Calculated properties

Sn in Pm3̄m by PW91 → average volume per atom 29.9 A^3/atom; vs experiment: Sn (I41/amd): volume = 27.06 Å³/atom (298 K, diffraction)
SnSeTe, sheet, +3.6% biaxial strain in its plane by r2SCAN (remark: doubtful) → strain energy 23.41 meV atom⁻¹